{"compound": "Ba3In2O5Cl2", "space_group": "I4/mmm", "method": "r²SCAN+rVV10", "mean atomic volume [A^3/atom]": 19, "observed": "volume 18.64 Å³/atom (diffraction)"}
{"compound": "orthorhombic CaMoO3", "method": "r2SCAN meta-GGA", "mean atomic volume [A^3/atom]": 12, "observed": "volume 11.84 Å³/atom (diffraction)"}
{"compound": "Cu2CdO4", "space_group": "I41/a", "method": "r²SCANh", "mean atomic volume [A^3/atom]": 11}
{"compound": "Sr2Zn3(PO4)2(TeO3)2", "space_group": "P21/c", "method": "r²SCANh", "mean atomic volume [A^3/atom]": 14}
{"compound": "ZnSn3Nb2O9", "space_group": "Cm", "method": "r2SCAN meta-GGA", "mean atomic volume [A^3/atom]": 14}
{"compound": "K2HgSnTe4", "space_group": "I-42m", "method": "HSEsol", "mean atomic volume [A^3/atom]": 33}
{"compound": "Bi3AsS3", "space_group": "P21/m", "method": "r²SCAN+D4", "mean atomic volume [A^3/atom]": 27}
{"compound": "ordered Cd0.8Zn0.2O", "space_group": "I-4", "method": "r2SCAN meta-GGA", "mean atomic volume [A^3/atom]": 15}